First-principles data

Cd4SSe2Te in P-4m2 by r2SCAN (remark: without LO-TO splitting) → highest zone-center phonon 249 cm⁻¹
Ag2HgSbTe4 in I-42m by r²SCAN+SOC → calculated band gap 0.0 eV
Sr2AuAs in R-3m by PBEsol → volume 31 Å³ per atom
TiNBr in R-3m, -2% uniaxial strain along [11-20] by MACE-MPA-0+D3(BJ) (machine-learned potential) → lowest optical phonon at the zone centre (negative if imaginary) 66.73 cm⁻¹
Si3Ge3N8 in R-3m by r2SCAN → lattice constant a 5.624 Å, lattice constant c 13.85 Å, density 5.438 g/cm³, mean distance to the nearest neighbour 1.881 Å, mean distance from Si to its 6 nearest neighbours 1.896 Å
Ti3S3Se2Te in R3, at 0.5 GPa by HSE06+D3(BJ) → density of states within about 0.2 eV of the Fermi level 0.143 states/eV per atom
BaV2PdO8 in P-3, -1% biaxial strain in the (11-20) plane by SevenNet-l3i5 (machine-learned potential) → volume 15 Å³ per atom
HfTa2VC2 in Pm, on the lattice of TiTa2VC2 by r2SCAN → density of states within about 0.2 eV of the Fermi level 0.319 states/eV per atom, Drude plasma energy (mean over directions) 3.540 eV, resistivity times mean free path, ρλ (mean over directions) 18.46 10⁻¹⁶ Ω m²
TiIrGe in P-6m2 by v2-sregTM → density of states within about 0.2 eV of the Fermi level 0.680 states/eV per atom, mean Fermi velocity 4.152 10⁵ m/s
Ga2Al3N5 in I4/mmm, +3.6% shear strain between [110] and [001] by r²SCAN+rVV10 → calculated band gap 2.4 eV; vs experiment: Al0.6Ga0.4N (alloy, wurtzite, P63mc): band gap = 4.72 eV (film, 295 K, optical transmission)
Ba2Bi2O7 in Imma by r2SCAN → lowest optical phonon at the zone centre (negative if imaginary) 43.93 cm⁻¹
CoGaGe in F-43m by SevenNet-l3i5 (machine-learned potential) → bulk modulus 109 GPa
hexagonal BN by rev-vdW-DF2 → volume 9 Å³ per atom; vs experiment: volume = 9.04 Å³/atom (diffraction)
Ca2Zn4Si3Ge in Amm2 by r2SCAN → calculated band gap 0.0 eV
Fe6Co4NiPd in C2/m by PBEsol → lowest optical phonon at the zone centre (negative if imaginary) -87.16 cm⁻¹
RhPtAl2 in Pmmm by mBEEF → volume 14 Å³ per atom
CaOBr in C2/m by r²SCAN+D3(BJ) → volume 21 Å³ per atom
RuAg in P3m1 by HSE06 → calculated band gap 0.0 eV
H2HgF4 in C2/m, at 1.5 GPa by PBE0 → calculated smallest direct gap 5.320 eV
SrNi2Al9 in P6/mmm by PBEsol → volume 17 Å³ per atom
Zr2Ti2GeSi in P4mm by SOGGA → formation energy -0.9 eV per atom
Zn2STe in P3m1 by r2SCAN → volume 24 Å³ per atom
AgCuHgSnTe4 in I-4, at 6 GPa by r²SCAN+rVV10+SOC → volume 28 Å³ per atom
ZrSHCl in R3m, +2.4% uniaxial strain along [1-100], other dimensions held by DD-r²SCANH → calculated band gap 3.3 eV
RbAlSbH in R3m by PET-MAD-S 1.6 (machine-learned potential) → bulk modulus 28 GPa
MgZnO2 in R-3m by HSE06+BSE → refractive index at 589 nm with excitons 2.024
FeIr2Rh2 in Cm by HSE06 (remark: not the ground state) → formation energy -0.2 eV per atom
KYS2 in R-3m, -1% biaxial strain in the (11-20) plane by HSE06 (remark: without LO-TO splitting) → highest zone-center phonon 277 cm⁻¹
VWC in P31m by PBEsol → formation energy -0.4 eV per atom
ZnScInSSe3 in P1 by WC → calculated smallest direct gap 2.039 eV
SrVF6 in R-3m, -1% biaxial strain in the (11-20) plane by SevenNet-l3i5+D3(BJ) (machine-learned potential) (remark: without LO-TO splitting) → highest zone-center phonon 590 cm⁻¹
HfTiN2 in Pmmn by PBEsol → lowest optical phonon at the zone centre (negative if imaginary) 127.9 cm⁻¹